Calculated properties

[r2SCAN+rVV10, harmonic] defect chalcopyrite zinc aluminum telluride: r2SCAN+vdW rms vibrational amplitude of Te per Cartesian direction at 298 K = 0.1077 Å
[r2SCAN with independent particles and HSE06's gap, at long wavelengths] chalcopyrite copper aluminium disulphide: zero-frequency birefringence at the independent-particle level = 0.023, n(0) (IPA) = 2.35 [experiment: refractive index = 2.4 (chalcopyrite)]
[r2SCAN] scandium sesquiselenide (Sc2Se3) (space group Pnma): electronic part of the relative permittivity at the r²SCAN level = 10.03
[r2SCAN] CuNb2Si2 (space group C2/m), spin-orbit: if heavy: ρph(300 K) along the best-conducting direction (r2SCAN, SOC-corrected where applicable) = 31.79 μΩ cm, resistivity along the most resistive direction divided by that along the least resistive (r²SCAN, any spin-orbit correction included) = 1.50, phonon-limited resistivity at 77 K from the Ziman formula (r2SCAN, including any spin-orbit correction) = 5.23 μΩ cm, temperature coefficient of resistivity (TCR) due to electron-phonon scattering at 300 K = 0.381 % per K, τ_Drude (300 K, r2SCAN, SOC-corrected where applicable) = 11.0 fs, unscreened free-carrier plasma energy (r2SCAN meta-GGA, any SOC correction included) = 3.30 eV
[r2SCAN] PtGaGe (space group Pnma): magnetization M = 0.0 Bohr magnetons per atom
[r2SCAN+rVV10] MgGa2SnAs4 (space group I-42m): LTC in the direction of easiest heat flow at 300 K from the phonon Boltzmann equation at the r2SCAN level = 16.33 W/(m K)
[r2SCAN] Al2Si2Sr (space group P-3m1): bulk modulus = 64 GPa [experiment: bulk modulus = 64 GPa (alpha, trigonal CaAl2Si2-type, powder, 300 K, high-pressure synchrotron XRPD)]
[r2SCAN+rVV10] Sc3As2S (space group Immm): magnetization M = 0.0 Bohr magnetons per atom
[phonons at Γ and the response to a field (r2SCAN)] GeO4Ti (space group Cmmm): εs (AMSET input) = 56.1, effective polar phonon energy = 85 meV
[r2SCAN] DyRh2Si2 (space group P4/nmm) (remark: 4f moments left out): magnetization M = 0.0 Bohr magnetons per atom
[r2SCAN] TmPdAl (space group Pnma): cell volume per atom = 19 Å^3/atom
[r2SCAN] AgPrZn (space group Imm2): phonon-limited resistivity at 300 K along the most conductive direction (r2SCAN) = 47.49 μΩ cm